Simulation summary

1. Al$_2$SeS (space group R3m, rhombohedral), nanosheet, 1-layer-thick film: PBE+D3(BJ) (remark: doubtful) IP 6.01 eV
2. InTe (space group P6$_3$/mmc, hexagonal), nanosheet, 3-layer stack: PBE+D3 IP 4.88 eV
3. AgNO$_2$ (space group Imm2, orthorhombic), nanosheet, 3-layer stack: LAK electron affinity (EA) 5.79 eV
4. Hf$_2$TiS$_6$ (space group C2/m, monoclinic), nanosheet, 1-layer-thick film: MACE-MPA-0 (machine-learned potential) (remark: doubtful: it includes the strain energy of another functional's geometry) formation energy from the elements -1.48 eV/atom
5. Li$_4$Mg$_2$SiGeO$_8$ (space group Pm, monoclinic): SevenNet-0 (machine-learned potential) formation energy from the elements -2.42 eV/atom
6. A15 Ti$_3$Ir, palladium-for-iridium substitution (Pd$_{Ir}$), site fraction 1/8: DFT-PBEsol density of electronic states g(E) within roughly 0.4 eV on either side of the Fermi level 1.331 states/eV per atom
7. Ge$_3$Sb$_2$S$_3$Te$_3$ (space group Cm, monoclinic): DFT (LDA) electron band mass 0.17 m_0
8. WMoSe4 (space group Pmmn): PBE+D3(BJ) volume 19.7 Å^3/atom
9. GeSi$_5$N$_8$ (space group Pm, monoclinic), neutral interstitial nitrogen (N$_{i}$), 28 atoms per supercell, pure elements as reference: MACE-MPA-0+D3(BJ) (machine-learned potential) energy of formation 4.34 eV
10. SnGeO$_4$ (space group I$\bar{4}$m2, tetragonal): PBE0@PBE calculated maximum bandgap in the neighbourhood of the Fermi energy 3.402 eV, calculated energy gap between occupied and unoccupied states 3.402 eV
11. WMo$_3$Pt$_2$Ag$_2$ (space group Pm, monoclinic), magnesium-for-silver substitution (Mg$_{Ag}$) (next to 2 Ag, 6 Mo and 4 Pt), x_Mg = 25%: DFT-PBEsol a 5.555 angstrom, lattice parameter b 4.502 angstrom, length of lattice vector c 5.588 angstrom, ⟨d⟩ from the doped site to its 12 NNs 2.796 angstrom, lattice volume change on a per-atom basis 0.215 %
12. NbSn$_2$ (space group Fddd, orthorhombic), (010)-oriented surface, thickness t = 7.4 Å: r2SCAN+rVV10 density of electronic states g(E) within roughly 0.2 eV on either side of the Fermi level 0.587 states/eV per atom
13. rock-salt LiCl (space group Fm-3m), neutral Cl vacancy, 32-atom cell: DFT-PBEsol net spin magnetization integrated over the cell 1 Bohr magnetons, largest atomic spin magnetic moment 0.015 Bohr magnetons
14. orthorhombic PtGe: rSCAN (remark: doubtful: it includes the strain energy of another functional's geometry) formation energy from the elements -0.46 eV/atom [experiment: formation enthalpy = -91 kJ/mol, or -0.47 eV per atom (by direct synthesis calorimetry)]
15. Sn$_3$SiO$_8$ (space group Cmmm, orthorhombic): HSE03 calculated maximum bandgap in the neighbourhood of the Fermi energy 2.755 eV, calculated energy gap between occupied and unoccupied states 2.755 eV
16. Hf$_3$ZrS$_5$Se$_3$ (space group Cm, monoclinic), neutral zirconium-on-hafnium antisite defect (Zr$_{Hf}$) (next to 5 S and 1 Se), simulation box of 24 atoms: HSE06+D3(BJ) calculated maximum bandgap in the neighbourhood of the Fermi energy 1.086 eV, calculated energy gap between occupied and unoccupied states 1.086 eV
17. Cd$_5$S$_4$Se (space group Imm2, orthorhombic), (100)-oriented surface, thickness t = 4.2 Å: DFT-PBEsol electron affinity (EA) 3.86 eV
18. SnGe$_3$ (space group R3m, rhombohedral): MACE-MPA-0 (machine-learned potential) volume 26.2 Å^3/atom
19. FeCo2Pd2 (space group C2/m), (001) surface, 10.4 Å film: DFT (LDA) density of electronic states g(E) within roughly 0.2 eV on either side of the Fermi level 1.013 states/eV per atom, spin polarisation near the Fermi level -70.89 %, largest atomic spin magnetic moment 2.846 Bohr magnetons
20. WMoS$_3$Se (space group P3m1, trigonal), niobium-for-tungsten substitution (Nb$_{W}$) (site 1 of 2), site fraction 1/6: PBE+D3(BJ) (remark: doubtful) length of lattice vector c 24.42 angstrom
21. AlInPAs (space group Pm): PW91 (remark: doubtful: it includes the strain energy of another functional's geometry) formation energy from the elements -0.41 eV/atom
22. SrPd$_2$As$_2$ (space group P4/nmm, tetragonal), neutral palladium vacancy (V$_{Pd}$) (5-fold site), simulation box of 30 atoms: DFT-PBE average outward displacement of the defect's nearest neighbors -0.041 angstrom, max. displacement of host atoms 0.104 angstrom
23. Ga$_2$TeSe, nanosheet: DFT (LDA) formation energy from the elements -0.38 eV/atom
24. MgZnTe$_2$ (space group P3m1, trigonal), (11$\bar{2}$0)-oriented surface, thickness t = 8.8 Å: DFT-PBEsol average nearest-neighbor distance 2.635 angstrom, film thickness t from the outermost nuclear positions 7.320 angstrom, shortest interatomic distance 2.565 angstrom
25. InGaAl₂O₆ (space group R3), Cd-for-In substitution (CdIn), 1 out of 4: DFT-PBE net spin magnetization integrated over the cell 1 Bohr magnetons, largest atomic spin magnetic moment 0.107 Bohr magnetons
26. MgAl$_3$B$_8$ (space group P6/mmm, hexagonal), lead-for-magnesium substitution (Pb$_{Mg}$), site fraction 1/4: PET-MAD-S 1.6 (machine-learned potential) energy of substitution 4.24 eV
27. RuNiGe$_4$ (space group R$\bar{3}$m, rhombohedral), (11$\bar{2}$0)-oriented surface, thickness t = 6.1 Å: DFT-PBE (remark: doubtful: it includes the strain energy of another functional's geometry) surface energy γ 0.85 J m-2
28. Hf$_3$As$_2$S$_3$ (space group P$\bar{6}$2m, hexagonal), silicon-for-arsenic substitution (Si$_{As}$), site fraction 1/6: DFT-PBE density of electronic states g(E) within roughly 0.4 eV on either side of the Fermi level 0.231 states/eV per atom
29. Ga10P8SbAs (space group Pm): MACE-MPA-0 (machine-learned potential) longitudinal sound speed in the polycrystalline material 5.381 km s⁻¹, speed of sound (shear waves, polycrystal) 2.975 km s⁻¹, Debye temperature (elastic) 352.6 K
30. Co$_4$HfZrSi$_4$ (space group C2/m, monoclinic), (010)-oriented surface, thickness t = 3.7 Å: DFT-PBEsol surface energy γ 2.65 J m-2
31. Hg$_2$As$_3$I (space group C2/c, monoclinic), (001)-oriented surface, thickness t = 4.2 Å: DFT-HSE06 calculated minimum direct band gap 2.163 eV
32. SnIn (space group C2/m, monoclinic), (010)-oriented surface, thickness t = 11.8 Å: DFT-r2SCAN (remark: doubtful) density of electronic states g(E) within roughly 0.2 eV on either side of the Fermi level 0.435 states/eV per atom